{"formula": "trigonal TaSn₂S₄Se₂", "sg": "P3m1", "xc": "PBE+D3(BJ)", "density [g/cm3]": 5.881, "average nearest-neighbor distance [angstrom]": 2.573, "lattice parameter a [angstrom]": 3.606, "unit-cell edge length c [angstrom]": 17.66, "average nearest-neighbor distance at the 6-coordinate Ta site [angstrom]": 2.571}
{"formula": "wurtzite cadmium oxide", "xc": "DFT-PBE", "density [g/cm3]": 6.235, "average nearest-neighbor distance [angstrom]": 2.228, "lattice parameter a [angstrom]": 3.683, "unit-cell edge length c [angstrom]": 5.824, "minimum Cd–neighbor distance d_min [angstrom]": 2.228, "experiment": "CdO (rock-salt, Fm-3m): density = 8.15 g/cm³"}
{"formula": "In2Ga3AlAs6", "sg": "P3m1", "xc": "DFT-PBEsol", "density [g/cm3]": 5.170, "average nearest-neighbor distance [angstrom]": 2.494, "lattice parameter a [angstrom]": 4.089, "unit-cell edge length c [angstrom]": 20.30, "average nearest-neighbor distance at the 4-coordinate As site [angstrom]": 2.517}
{"formula": "orthorhombic TiVGe₂Si₂", "sg": "F222", "xc": "DFT-PBEsol", "density [g/cm3]": 5.927, "average nearest-neighbor distance [angstrom]": 2.536, "lattice parameter a [angstrom]": 4.780, "unit-cell edge length b [angstrom]": 8.245, "unit-cell edge length c [angstrom]": 8.537, "average nearest-neighbor distance at the 10-coordinate V site [angstrom]": 2.672}
{"formula": "ZrSnS2Se2", "sg": "P-3m1", "xc": "PBE+D3(BJ)", "density [g/cm3]": 5.135, "average nearest-neighbor distance [angstrom]": 2.636, "lattice parameter a [angstrom]": 3.704, "unit-cell edge length c [angstrom]": 11.76, "average nearest-neighbor distance at the 6-coordinate Sn site [angstrom]": 2.593}
{"formula": "trigonal CaCd₂P₂", "sg": "P3̄m1", "xc": "DFT-PBEsol", "density [g/cm3]": 5.002, "average nearest-neighbor distance [angstrom]": 2.672, "lattice parameter a [angstrom]": 4.252, "unit-cell edge length c [angstrom]": 6.930, "average nearest-neighbor distance at the 7-coordinate P site [angstrom]": 2.778, "experiment": "density = 4.87 g/cm³ (CaAl2Si2 type, X-ray density, X-ray diffraction), a = 4.277, c = 7.031 Å (CaAl2Si2 type, X-ray diffraction)"}
{"formula": "monoclinic ordered Sc₁.₅Al₁.₅YN₄", "sg": "Cm", "xc": "DFT (r2SCAN)", "density [g/cm3]": 4.578, "average nearest-neighbor distance [angstrom]": 2.066, "lattice parameter a [angstrom]": 9.935, "unit-cell edge length b [angstrom]": 4.529, "unit-cell edge length c [angstrom]": 9.354, "conventional-cell β [degrees]": 119.4}
{"formula": "orthorhombic ordered Ba₀.₅Sr₀.₅ZrO₃", "sg": "Amm2", "xc": "DFT-PBEsol", "density [g/cm3]": 5.870, "average nearest-neighbor distance [angstrom]": 2.199}
{"formula": "Ta5WC6", "sg": "C2/m", "xc": "DFT-PBEsol", "density [g/cm3]": 14.81, "average nearest-neighbor distance [angstrom]": 2.208, "lattice parameter a [angstrom]": 5.425, "unit-cell edge length b [angstrom]": 9.392, "unit-cell edge length c [angstrom]": 5.419, "conventional-cell β [degrees]": 109.5}
{"formula": "B1 silicon carbide", "xc": "DFT-PBEsol", "density [g/cm3]": 4.051, "average nearest-neighbor distance [angstrom]": 2.018, "lattice parameter a [angstrom]": 4.036, "minimum Si–neighbor distance d_min [angstrom]": 2.018, "experiment": "SiC (phase not stated): density = 3.2 g/cm³ (fiber)"}
{"formula": "orthorhombic Ru₂AsTe", "sg": "Pmm2", "xc": "DFT (LDA)", "density [g/cm3]": 9.741, "average nearest-neighbor distance [angstrom]": 2.493, "lattice parameter a [angstrom]": 3.031, "unit-cell edge length b [angstrom]": 3.610, "unit-cell edge length c [angstrom]": 6.304, "average nearest-neighbor distance at the 6-coordinate Te site [angstrom]": 2.776}
{"formula": "rock-salt AgCl", "sg": "Fm-3m", "case": "+2% biaxial strain in the (001) plane", "xc": "DFT (LDA)", "density [g/cm3]": 6.075, "average nearest-neighbor distance [angstrom]": 2.623, "d_min(Ag–first shell) [angstrom]": 2.623, "longest Ag bond length in the first coordination shell [angstrom]": 2.733, "strain perpendicular to the (001) plane [%]": -2.117, "experiment": "unstrained AgCl (face centered cubic, Fm-3m): density = 5.56 g/cm³"}
{"formula": "trigonal HfNbTiO₆", "sg": "P3m1", "xc": "DFT (LDA)", "density [g/cm3]": 7.856, "average nearest-neighbor distance [angstrom]": 2.074, "lattice parameter a [angstrom]": 3.483, "unit-cell edge length c [angstrom]": 8.353, "average nearest-neighbor distance at the 8-coordinate Nb site [angstrom]": 2.103}
{"formula": "cubic bismuth monoiodide", "sg": "F4̄3m", "xc": "PBE+D3(BJ)", "density [g/cm3]": 5.428, "average nearest-neighbor distance [angstrom]": 3.220, "lattice parameter a [angstrom]": 7.435, "minimum Bi–neighbor distance d_min [angstrom]": 3.220}
{"formula": "YInAlN3", "sg": "Imm2", "xc": "DFT-PBE", "density [g/cm3]": 6.183, "average nearest-neighbor distance [angstrom]": 2.192, "lattice parameter a [angstrom]": 3.213, "unit-cell edge length b [angstrom]": 4.725, "unit-cell edge length c [angstrom]": 9.648, "average nearest-neighbor distance at the 6-coordinate In site [angstrom]": 2.351}
{"formula": "cubic Ga₂Cu", "sg": "Fm3̄m", "xc": "DFT-PBEsol", "density [g/cm3]": 7.117, "average nearest-neighbor distance [angstrom]": 2.487, "lattice parameter a [angstrom]": 5.743, "average nearest-neighbor distance at the 4-coordinate Ga site [angstrom]": 2.487}
{"formula": "LiNbO3-type ZnSnO3", "sg": "R3c", "xc": "DFT-PBE", "density [g/cm3]": 6.585, "average nearest-neighbor distance [angstrom]": 2.027, "lattice parameter a [angstrom]": 5.342, "unit-cell edge length c [angstrom]": 14.21, "minimum Sn–neighbor distance d_min [angstrom]": 2.072, "experiment": "a = 5.262, c = 14.003 Å (powder)"}
{"formula": "rhombohedral InB₄N₅", "sg": "R3m", "xc": "DFT-PBE", "density [g/cm3]": 4.885, "average nearest-neighbor distance [angstrom]": 1.644, "lattice parameter a [angstrom]": 2.619, "unit-cell edge length c [angstrom]": 39.17, "average nearest-neighbor distance at the 4-coordinate In site [angstrom]": 2.545}
{"formula": "hexagonal close-packed tantalum", "xc": "DFT-PBEsol", "density [g/cm3]": 16.57, "average nearest-neighbor distance [angstrom]": 2.870, "lattice parameter a [angstrom]": 2.870, "unit-cell edge length c [angstrom]": 5.085, "minimum Ta–neighbor distance d_min [angstrom]": 2.870, "experiment": "Ta (Im-3m): density = 16.6 g/cm³ (at STP)"}
{"formula": "elpasolite CLYC", "case": "-1.6% [001] uniaxial strain", "xc": "DFT-PBE", "density [g/cm3]": 3.202, "average nearest-neighbor distance [angstrom]": 2.844, "d_min(Cl–first shell) [angstrom]": 2.581, "longest Cl bond length in the first coordination shell [angstrom]": 2.694, "mean ε_trans [%]": 0.639, "experiment": "unstrained Cs2LiYCl6 (Fm-3m): density = 3.31 g/cm³"}
{"formula": "orthorhombic ordered SnS₀.₂₅Se₀.₅Te₀.₂₅", "sg": "Pmm2", "xc": "DFT-PBEsol", "density [g/cm3]": 6.131, "average nearest-neighbor distance [angstrom]": 2.888, "lattice parameter a [angstrom]": 4.208, "unit-cell edge length b [angstrom]": 6.008, "unit-cell edge length c [angstrom]": 8.489, "average nearest-neighbor distance at the 6-coordinate Sn site [angstrom]": 2.997}
{"formula": "Mo3WO8", "sg": "P2/m", "xc": "DFT-PBEsol", "density [g/cm3]": 7.631, "average nearest-neighbor distance [angstrom]": 1.955, "lattice parameter a [angstrom]": 4.920, "unit-cell edge length b [angstrom]": 2.697, "unit-cell edge length c [angstrom]": 9.836, "conventional-cell β [degrees]": 90.10}
{"formula": "orthorhombic Hf₂VTiO₈", "sg": "Pmm2", "xc": "DFT-PBEsol", "density [g/cm3]": 7.944, "average nearest-neighbor distance [angstrom]": 1.973, "lattice parameter a [angstrom]": 3.440, "unit-cell edge length b [angstrom]": 3.475, "unit-cell edge length c [angstrom]": 10.21, "average nearest-neighbor distance at the 4-coordinate V site [angstrom]": 1.936}
{"formula": "rock salt lithium fluoride", "xc": "DFT (LDA)", "density [g/cm3]": 2.879, "average nearest-neighbor distance [angstrom]": 1.956, "lattice parameter a [angstrom]": 3.912, "average nearest-neighbor distance at the 6-coordinate Li site [angstrom]": 1.956, "experiment": "density = 2.638 g/cm³ (NaCl structure), a = 4.028 Å"}
{"formula": "orthorhombic indium monotelluride", "sg": "Pnnm", "xc": "DFT-PBE", "density [g/cm3]": 5.980, "average nearest-neighbor distance [angstrom]": 2.895, "lattice parameter a [angstrom]": 5.063, "unit-cell edge length b [angstrom]": 11.81, "unit-cell edge length c [angstrom]": 4.502, "average nearest-neighbor distance at the 3-coordinate Te site [angstrom]": 2.924, "experiment": "InTe (I4/mcm): density = 6.29 g/cm³ (298 K)"}
{"formula": "orthorhombic ordered Sn₀.₅Ge₀.₅S₁.₅Se₀.₅", "sg": "Ima2", "xc": "DFT (r2SCAN)", "density [g/cm3]": 4.485, "average nearest-neighbor distance [angstrom]": 2.477, "lattice parameter a [angstrom]": 7.541, "unit-cell edge length b [angstrom]": 10.21, "unit-cell edge length c [angstrom]": 7.050, "average nearest-neighbor distance at the 6-coordinate Ge site [angstrom]": 2.463}
{"formula": "2H-gold", "xc": "DFT-PBE", "density [g/cm3]": 18.19, "average nearest-neighbor distance [angstrom]": 2.910, "lattice parameter a [angstrom]": 2.910, "unit-cell edge length c [angstrom]": 4.904, "average nearest-neighbor distance at the 12-coordinate Au site [angstrom]": 2.941, "experiment": "a = 2.9, c = 4.88 Å (diffraction); Au (fcc, Fm-3m): density = 19.32 g/cm³ (273 K)"}
{"formula": "gamma′-TaCo₃", "xc": "DFT-PBEsol", "density [g/cm3]": 12.85, "average nearest-neighbor distance [angstrom]": 2.538, "lattice parameter a [angstrom]": 3.589, "average nearest-neighbor distance at the 12-coordinate Ta site [angstrom]": 2.538, "experiment": "density = 12.25 g/cm³ (α, Cu3Au type, X-ray density, metastable phase, X-ray diffraction), a = 3.647 Å (α, fcc)"}
{"formula": "hcp silver", "sg": "P6₃/mmc", "xc": "DFT-PBE", "density [g/cm3]": 10.03, "average nearest-neighbor distance [angstrom]": 2.925, "lattice parameter a [angstrom]": 2.925, "unit-cell edge length c [angstrom]": 4.817, "average nearest-neighbor distance at the 12-coordinate Ag site [angstrom]": 2.934, "experiment": "a = 2.93, c = 4.79 Å (diffraction); Ag (Fm-3m): density = 10490 kg/m³ (>99% pure)"}
{"formula": "monoclinic ordered Al₀.₁₂₅Sc₀.₇₅In₀.₁₂₅N", "sg": "C2/m", "xc": "DFT-PBEsol", "density [g/cm3]": 4.914, "average nearest-neighbor distance [angstrom]": 2.169, "lattice parameter a [angstrom]": 9.951, "unit-cell edge length b [angstrom]": 4.464, "unit-cell edge length c [angstrom]": 8.905, "conventional-cell β [degrees]": 116.6}
{"formula": "ReSTe", "sg": "F-43m", "case": "+0.75% biaxial strain in the (001) plane", "xc": "DFT-PBE", "density [g/cm3]": 8.630, "average nearest-neighbor distance [angstrom]": 2.508, "d_min(Te–first shell) [angstrom]": 2.829, "longest Te bond length in the first coordination shell [angstrom]": 2.841, "strain perpendicular to the (001) plane [%]": -0.629}
{"formula": "rhombohedral ordered Sn₀.₂₅Si₀.₇₅O₂", "sg": "R3m", "xc": "DFT (LDA)", "density [g/cm3]": 2.380, "average nearest-neighbor distance [angstrom]": 1.626, "lattice parameter a [angstrom]": 5.410, "unit-cell edge length c [angstrom]": 27.32, "average nearest-neighbor distance at the 4-coordinate Sn site [angstrom]": 1.871}